[vdW-DF2] CuFeCoSn2 in Pmma: density of states within about 0.4 eV of the Fermi level = 0.971 states/eV per atom, spin polarisation near the Fermi level = -17.21 %, largest spin moment on one atom = 1.734 μB
[HSE06] LaAsO4 in I41/a, Sb substituting for As, 1 in 10: lattice constant a = 5.209 Å, lattice constant c = 11.85 Å, mean distance from the doped site to its 4 nearest neighbours = 1.873 Å, change in volume per atom = 0.915 %
[PET-MAD-S 1.6 (machine-learned potential)] Sc3AgIn2 in P4/mmm: formation energy = -0.45 eV/atom
[HSE06] FeRu2Sn3 in Imma (remark: doubtful: it includes the strain energy of another functional's geometry): energy of mixing from FeSn and RuSn in the P6/mmm structure = -179.3 meV/atom
[r2SCAN] TiPt8 in I4/mmm: volume = 15.2 Å³/atom; vs observed: volume = 14.96 Å³/atom (diffraction)
[HSE06] Ca2ScBiO6 in P21/c: lattice constant a = 5.563 Å, lattice constant b = 5.750 Å, lattice constant c = 9.727 Å, density = 5.588 g/cm³, mean distance to the nearest neighbour = 2.134 Å, β of the conventional cell = 124.8 °
[r2SCAN] ScHf2Co4Si4 in C2/m, Zr substituting for Hf, 1 in 6: density of states within about 0.4 eV of the Fermi level = 0.599 states/eV per atom
[r²SCAN+SOC] Sc3Au2Zn4 in C2/m: formation energy = -0.61 eV/atom
[PBEsol] Ca2PtSi in R3m, neutral calcium monovacancy (site 1 of 2), 28-atom supercell: density of states within about 0.4 eV of the Fermi level = 0.670 states/eV per atom
[PBEsol] MgZnPbSnTe4 in P2/m: formation energy = -0.38 eV/atom
[PBEsol] SrCaCr2O8(100) slab in I-4m2, 3.7 Å slab: electron affinity = 4.23 eV
[PET-OMat-S (machine-learned potential)] MgAgBi(110) slab in F-43m, 11.7 Å slab: surface energy = 0.45 J/m2